Within PET-OMat-S (machine-learned potential), Fe2CoPd [P4/mmm] (-2.4% biaxial strain in the (001) plane) is found to have a mean atomic volume of 12.5 Å^3/atom. Sn2SiC [Cm] was studied in DFT (PBEsol), where its mean atomic volume equals 20.4 Å^3/atom. Ag$_{5}$CuSn$_{2}$ [Pm, no. 6] (under uniaxial strain of +0.5% in the [100] direction) was studied in PET-OMat-S (machine-learned potential), where its mean atomic volume equals 18.7 Å^3/atom. Within PET-MAD-S 1.6 (machine-learned potential), ilmenite-type magnesium metagermanate is found to have a mean atomic volume of 9.7 Å^3/atom. Measurements on it find a volume of 9.67 Å³/atom (diffraction). AlO$_{2}$Tl [Fd-3m, no. 227] was studied in PET-MAD-S 1.6 (machine-learned potential), where its mean atomic volume equals 16.0 Å^3/atom. Measurements on AlO2Tl (R-3m) find a volume of 14.90 Å³/atom (diffraction). AsB$_{5}$P$_{3}$Sb [R3m, no. 160] was studied in GFN1-xTB (tight binding), where its mean atomic volume equals 13.1 Å^3/atom. Within PET-OMat-S (machine-learned potential), CoNiPt$_{2}$ [P3m1, no. 156] (under biaxial strain of +1.5% in the (0001) plane) is found to have a mean atomic volume of 13.8 Å^3/atom. Fe$_{7}$Mn [P-6m2, no. 187] was studied in MEAM (force field), where its mean atomic volume equals 11.8 Å^3/atom.